tetragonal CdSn4Te5 (I4, #79), (110) surface, 20.9 Å film by r²SCAN+SOC (remark: doubtful: it includes the strain energy of another functional's geometry) -> γ_surf 0.22 J/m^2
triclinic Ga6Al2N3As5 (P1, #1) by HISS -> computed electronic gap between occupied and empty levels 0.123 eV
rock-salt TaC (Fm-3m, #225), (001) surface, 6.7 Å film by r2SCAN -> workfunction 3.48 eV; vs measured: work function = 4.3 eV ((001) face, experiment quoted from Aizawa)
orthorhombic La5CoAu2 (Pbam, #55) by OFR2 -> D(E) averaged from about 0.4 eV below to about 0.4 eV above EF 1.068 states/eV per atom
MgAl2O4 (Cmcm), Ga substituting for Al, 1 in 20 by TPSSh -> computed maximum bandgap in the neighbourhood of the Fermi energy 6.164 eV, computed electronic gap between occupied and empty levels 6.164 eV
tetragonal RhNi3Al4 (P4/mmm, #123), (110) surface, 4.1 Å film by r2SCAN -> ⟨dNN⟩ 2.456 Å, height difference between the highest and lowest nuclei in the film 2.200 Å, smallest interatomic separation 2.437 Å
tetragonal Ti5In2Sn (I4/mmm, #139), (100) surface, 10.3 Å film by HISS -> workfunction 4.30 eV
tetragonal CaIr2Sn2 (P4/nmm, #129), (110) surface, 8.7 Å film by LDA -> workfunction 4.43 eV
trigonal Sc3Zn2Ga (P-3m1, #164), neutral zinc vacancy (V_Zn), 36-atom cell by optPBE-vdW -> D(E) averaged from about 0.4 eV below to about 0.4 eV above EF 0.816 states/eV per atom
monoclinic RhBi4 (C2/m, #12), neutral bismuth vacancy (V_Bi), 30-atom cell, Rh-rich by PBEsol -> energy of formation 0.66 eV
tetragonal Hf2PtSi2 (P4/mbm, #127), (100) surface, 6.3 Å film by HSE03+SOC (remark: doubtful: this k-mesh is coarse for a metal) -> CBM depth below vacuum 3.69 eV
Mo5WFe2S8 (P1) by PBEsol -> volume per atom 16.0 Å³/atom
W3MoS2Se6 (Cm), Ta substituting for W (next to 6 Se), 1 in 6 by vdW-DF-cx (remark: doubtful: it includes the strain energy of another functional's geometry) -> substitution energy E_sub -0.69 eV
hexagonal ScAl2 (P6/mmm, #191), (11-20) surface, 8.9 Å film by r2SCAN -> γ_surf 1.37 J/m^2
monoclinic Sc2MnS4 (C2/m, #12), gold substitutional on manganese (Au_Mn), 1 in 4 by r²SCAN+rVV10 (remark: doubtful: it includes the strain energy of another functional's geometry) -> substitution energy E_sub 3.28 eV
monoclinic TiMoSi4 (C2/m, #12), (001) surface, 7.1 Å film by HSE03 -> D(E) averaged from about 0.2 eV below to about 0.2 eV above EF 0.455 states/eV per atom
monoclinic ZrSiS4 (P2/m, #10) by LDA (remark: doubtful: it includes the strain energy of another functional's geometry) -> energy of mixing ΔE_mix (reference states: SiS2 and ZrS2, both in space group P-3m1) 133.5 meV per atom
CdSn3O4 (P21/m), neutral Cd-on-Sn antisite (site 2 of 3), 32-atom cell, from the pure elements by rVV10 -> energy of formation 1.56 eV
tetragonal YIr4Ga6 (I-42m, #121), (001) surface, 9.2 Å film by r2SCAN -> ⟨dNN⟩ 2.502 Å, height difference between the highest and lowest nuclei in the film 8.146 Å, smallest interatomic separation 2.408 Å
tetragonal BaIr2GaSn (P4/nmm, #129), neutral iridium antisite on the tin site (Ir_Sn), 30-atom cell, from the pure elements by r2SCAN -> energy of formation 1.53 eV
VCo4Ga3, (100)-oriented slab, about 8 Å thick ({110} on the underlying cubic axes), with Cu for the outermost Co by PBEsol -> workfunction 4.67 eV
PdCuZnAl, (110)-oriented slab, about 11 Å thick, with Ga for the outermost Al by r2SCAN -> workfunction 4.80 eV
orthorhombic HfFe2Al (Immm, #71) by HSEsol (remark: doubtful: the run may have ended in a false, metastable or unconverged electronic or spin state) -> volume per atom 13.1 Å³/atom
hexagonal Nb2Mn3Al (P6_3/mmc, #194) by PBEsol -> lowest ω_opt(Γ) (< 0 if imaginary) 87.76 cm^-1